First-principles data

With DFT-PBE, we obtain for a (100) film of Ti2BC (about 9 Å thick (on the ordered crystal's own axes)) a density of states within about 0.2 eV of the Fermi level of 0.368 states/eV per atom. With DFT-r2SCAN, we obtain for ZrSn₃Si₄S₂O₁₄ (#6) a mean distance from Zr to its 7 nearest neighbours of 2.216 Å and a mean distance from Sn to its 7 nearest neighbours of 2.241 Å. Experimentally, GaS (P63/mmc) has an ionisation energy of 6.5 eV (ultraviolet photoemission in ultrahigh vacuum). With r2SCAN+rVV10, we obtain for a free-standing 2D crystal of GaS (#187) (2 layers) an ionization potential of 6.19 eV. Calculations on GeSi₃ (#11) with SevenNet-0 (machine-learned potential) yield a volume of 21.3 Å³/atom. Calculations on a neutral H interstitial in HfO2 (Pca21) (24-atom cell, Hf-rich) with optB88-vdW (remark: doubtful: it includes the strain energy of another functional's geometry) yield a formation energy of 2.93 eV. Calculations on TaMo₃Se₈ (#8) with rVV10 yield a formation energy of -0.63 eV/atom. With DFT-PBEsol, we obtain for nickeline (NiAs) (P63/mmc) a density of states within about 0.4 eV of the Fermi level of 0.596 states/eV per atom. Calculations on a HfWO₄(1 0 0) slab (#4) (9.8 Å film) with DFT-PBE yield a calculated smallest direct gap of 0.461 eV.